Calculated properties

Measurements on CoSe2 (Pa-3) at ambient pressure find a volume of 16.76 Å³/atom (diffraction).
Task: estimate the PET-MAD-S 1.6 (machine-learned potential) result for CoSe2 (C2/m) (at 9 GPa).
Answer: mean atomic volume 15.8 Å³ per atom

Experimentally, unstrained Li2O7Si3 (Pbcm) has a volume of 11.95 Å³/atom (298 K, diffraction).
Q: What does rigid-ion Morse (force field) give for Li₂O₇Si₃ (Pbcm) (uniaxial strain ∥ [100]: +0.8%)?
A: The mean atomic volume is 12.3 Å³ per atom.

Task: estimate the DFT-LDA result for InGaAs2 (P3m1).
Answer: mean atomic volume 24.8 Å³ per atom

When unstrained AlFe (Pm-3m) is measured, the volume is 12.32 Å³/atom (diffraction).
Q: What does MEAM (force field) give for B2 AlFe (uniaxial strain ∥ [110]: -2%)?
A: The mean atomic volume is 12.4 Å³ per atom.

Task: estimate the r2SCAN meta-GGA result for Pb₅S₂Se₂Te (C2/m) (uniaxial strain ∥ [010]: -0.75%).
Answer: mean atomic volume 29.3 Å³ per atom

Q: What does rev-vdW-DF2 give for Y2Pt5Si2 (P4/mmm)?
A: The mean atomic volume is 17.2 Å³ per atom.

Task: estimate the DFT (PBEsol) result for LaMgHfAs3 (P21/m).
Answer: mean atomic volume 22.5 Å³ per atom

Q: What does r2SCAN meta-GGA give for Ba₄Hf₃Te₁₀ (I4/mmm)?
A: The mean atomic volume is 36.7 Å³ per atom.

Task: estimate the N12 result for C₂Hf₄SeTe (P-6m2).
Answer: mean atomic volume 15.8 Å³ per atom

Task: estimate the HSE12 result for Hf₃Pd₄Si₄ (Immm).
Answer: mean atomic volume 15.8 Å³ per atom

Task: estimate the r²SCAN+rVV10 result for C₂GeMn₆Si (I-42m) (biaxially strained by +2% in the (001) plane).
Answer: mean atomic volume 11.7 Å³ per atom

Task: estimate the EAM (force field) result for Co₇Pb (I4/mmm).
Answer: mean atomic volume 13.4 Å³ per atom

When GeS2 (I-42d) is measured, the volume is 22.88 Å³/atom (diffraction).
Task: estimate the HSE06+D3 result for GeS₂ (P4₂/nmc).
Answer: mean atomic volume 23.0 Å³ per atom

Task: estimate the DFT (PBEsol) result for Cr₇Pb (I4/mmm) (remark: doubtful).
Answer: mean atomic volume 12.9 Å³ per atom

Q: What does HSE06 hybrid DFT give for Ba₂BiCu₄Sn₃ (P-4m2) (biaxially strained by +1% in the (100) plane)?
A: The mean atomic volume is 24.7 Å³ per atom.

Task: estimate the Stillinger-Weber (force field) result for Cd₇HgSe₇Te (P3m1).
Answer: mean atomic volume 28.5 Å³ per atom

Task: estimate the HSE06 hybrid DFT result for IrCu5 (P4/mmm).
Answer: mean atomic volume 12.4 Å³ per atom

Q: What does r2SCAN meta-GGA give for RhW (Amm2)?
A: The mean atomic volume is 14.9 Å³ per atom.

Task: estimate the r2SCAN meta-GGA result for AuPd₂Tl (P4₂/mmc).
Answer: mean atomic volume 17.4 Å³ per atom

Task: estimate the HISS result for GaPd₅Zr (P4/mmm) (uniaxial strain ∥ [001]: +1%).
Answer: mean atomic volume 16.0 Å³ per atom

Task: estimate the DFT (PBEsol) result for KNaO₄Zn₃ (Cm) (biaxially strained by +1.5% in the (001) plane).
Answer: mean atomic volume 13.6 Å³ per atom

Q: What does DFT-LDA give for CuNi₅ (P-6m2) (biaxially strained by +0.75% in the (0001) plane)?
A: The mean atomic volume is 10.3 Å³ per atom.

When As2GeZn (I-42d) is measured, the volume is 22.40 Å³/atom (diffraction).
Q: What does DFT (PBEsol) give for As₂GeZn (Pmm2)?
A: The mean atomic volume is 22.4 Å³ per atom.

Q: What does r2SCAN meta-GGA give for NiPdSr₂Te₄ (C2/m)?
A: The mean atomic volume is 30.8 Å³ per atom.